Computed values

compound	symmetry	case	lab value	functional	result
C20H12F6O4	P-1	-	-	r2SCAN + SOC	spin splitting ΔEVB 0.00 meV; spin-splitting coefficient αVB 0.00 eV Å; CB spin splitting 0.00 meV; spin-splitting parameter α of the conduction band 0.00 eV Å
Eu6NpO12	R-3	-	-	r2SCAN shifted to the HSE06 gap	ordinary refractive index at 589 nm 2.23; refractive index along the c axis at 589 nm 2.14
Ir2Ga5	C2/c	-	-	DFT-r2SCAN	(ρλ)_max (worst transport axis) 62.4 ×10⁻¹⁶ Ω m²
Ti3V3Pd2	R32	-	-	DFT-r2SCAN	total magnetic moment per atom 0.00 μB/atom
C14H18N3OP	Cmc21	-	-	r2SCAN+rVV10	electron density-of-states effective mass 1.4 mₑ; conduction-band effective DOS at 300 K 4e+19 cm⁻³; energy offset of the second conduction band from the first 0.18 eV; hole effective mass mh* 11 mₑ; DOS effective mass m*_DOS (holes) 13 mₑ; valence band effective density of states Nv at 300 K 1.1e+21 cm⁻³
Ag2AuGeS4	I-42m	-	-	DFT-r2SCAN	V/N 22.2 Å^3/atom
InBS2	R-3m	-	-	DFT-r2SCAN	ΔEf -0.47 eV atom⁻¹
C2HK5N4	P4/ncc	-	-	r2SCAN+rVV10	principal EFG component Vzz at the H site 0.018 ×10²¹ V/m²; H-site field-gradient asymmetry parameter 0.00; H quadrupolar coupling magnitude 0.0012 MHz; highest NQR transition frequency for H 0.0009 MHz
AgInF4	C2/c	-	-	DFT-HSE06	calculated electronic band gap 2.96 eV
TaVFe2Sb2	Pm	-	-	r2SCAN shifted to the HSE06 gap	refractive index in the long-wavelength limit 5.11; high-frequency dielectric constant 26.1; refractive index at 589 nm 5.79; optical anisotropy Δn in the long-wavelength limit 0.139; birefringence Δn at 589 nm 0.197; direct absorption onset at α = 1 μm⁻¹ 0.67 eV
RbPrSeS	R3m	-	-	r2SCAN+rVV10 shifted to the HSE06 gap	ordinary refractive index at 589 nm 2.41; refractive index along the c axis at 589 nm 2.25
ThIrSi3	I4mm	iridium-193 Mössbauer spectra	-	DFT-r2SCAN	Ir isomer shift δ (vs. Ir metal) 0.56 mm/s
BaCaCu2As2	P-3m1	-	-	DFT-r2SCAN	solar absorptance αs (opaque) 61 %; daylight transmission at 10 nm thickness 28 %; width of the photon-energy range with hyperbolic dispersion 0.00 eV; absorptive part ε2 of the interband dielectric function averaged from 800 to 2500 nm 1.5
Ba2Pd6ZnIn	R-3	-	-	DFT-r2SCAN	principal EFG component Vzz at the Ba site -7.65 ×10²¹ V/m²; Ba-site field-gradient asymmetry parameter 0.00; Ba quadrupolar coupling magnitude 43.7 MHz; highest NQR transition frequency for Ba 21.8 MHz; principal EFG component Vzz at the Pd site 10.4 ×10²¹ V/m²; Pd-site field-gradient asymmetry parameter 0.29
Ru2TeSe3	Pm	-	-	r2SCAN+rVV10	orbital-resolved DOS at EF for Ru 4d (eV⁻¹ per Ru atom) 0.25; orbital-resolved DOS at EF for Te 5s (eV⁻¹ per Te atom) 0.001; orbital-resolved DOS at EF for Te 5p (eV⁻¹ per Te atom) 0.071; orbital-resolved DOS at EF for Se 4p (eV⁻¹ per Se atom) 0.11
CsMn5S8	P1	-	-	DFT-HSE06	calculated electronic band gap 0.99 eV
TiCuGaAl	Pmmm	-	-	DFT-r2SCAN	reflectivity at 450 nm 46 %; reflectivity at 550 nm 47 %; reflectivity at 633 nm 46 %; reflectivity at 650 nm 46 %
Au5SnGe	P4/mmm	-	-	DFT-r2SCAN	plasma frequency ωp 6.03 eV; √⟨v_F²⟩ 9.18 ×10⁵ m/s; bulk resistivity × electron mean free path 13.1 ×10⁻¹⁶ Ω m²; lowest plasma frequency ωp 5.10 eV; maximum plasma frequency 6.45 eV; electrical resistivity times electron mean free path (ρ·λ) for transport along the best axis 11.8 ×10⁻¹⁶ Ω m²
CsTbSe4	P4/nbm	-	-	r2SCAN+rVV10	minimum Se–Se interatomic distance 2.40 Å; closest Tb–Se contact distance 2.98 Å; closest Cs–Se contact distance 3.68 Å
NaPbInF6	P42nm	-	-	DFT-HSE06	calculated electronic band gap 6.02 eV
PrScSi	I4/mmm	-	-	DFT-r2SCAN	principal EFG component Vzz at the Sc site 1.91 ×10²¹ V/m²; Sc-site field-gradient asymmetry parameter 0.59; Sc quadrupolar coupling magnitude 10.1 MHz; highest NQR transition frequency for Sc 2.10 MHz; principal EFG component Vzz at the Si site -0.27 ×10²¹ V/m²; Si-site field-gradient asymmetry parameter 0.00
Sr2InWO6	P21/c	-	-	r2SCAN+U	T_Curie 6.1 K; mean-field critical temperature 8.0 K; Curie–Weiss temperature 8.0 K; total magnon bandwidth W_mag 6.9 meV; spin-wave stiffness constant D 21 meV Å²; Aex 0.06 pJ/m
Hf2TiNi3	Pmmn	-	-	DFT-r2SCAN	electronic DOS at the Fermi energy 0.63 per eV per atom
C8H10FeO4	P-1	-	volume 9.39 Å³/atom (298 K, diffraction)	r2SCAN+rVV10	V/N 8.9 Å^3/atom
RbCrH2F6	C2/c	-	-	r2SCAN+U+rVV10	Cr magnetic moment 2.38 μ_B
TiNiIrZn	F-43m	-	-	DFT-r2SCAN	mean Bader atomic volume of titanium 8.9 Å3; mean Bader atomic volume of nickel 12.8 Å3; mean Bader atomic volume of iridium 20.7 Å3; mean Bader atomic volume of zinc 11.0 Å3
SrCrO4	I41/amd	-	SrCrO4 (P21/c): band gap 2.44 eV	DFT-HSE06	calculated direct band gap 3.86 eV; calculated energy gap including spin-orbit interaction 3.86 eV
Rb4Pa3Si4O17	C2/m	-	-	DFT-r2SCAN	total magnetic moment per atom 0.04 μB/atom
Hf2Ag	I4/mmm	-	-	DFT-r2SCAN	second-order elastic constant C11 203 GPa; second-order elastic constant C12 61.4 GPa; second-order elastic constant C13 99.6 GPa; second-order elastic constant C33 158 GPa; second-order elastic constant C44 79.2 GPa; second-order elastic constant C66 49.1 GPa
Cs2IrI2Br4	I4/mmm	-	-	r2SCAN+rVV10	average net Bader charge per Cs atom 0.84 e; average net Bader charge per Ir atom 0.63 e; average net Bader charge per I atom -0.22 e; average net Bader charge per Br atom -0.47 e
Y2MgAu3Zn4	P-4m2	-	-	DFT-r2SCAN	calculated electronic band gap 0.00 eV
MnPd2F8	C2/c	-	-	r2SCAN+U	second-order elastic constant C44 6.1 GPa; second-order elastic constant C55 25.4 GPa; second-order elastic constant C66 11.5 GPa; second-order elastic constant C15 14.2 GPa; second-order elastic constant C25 2.5 GPa; second-order elastic constant C35 -23.6 GPa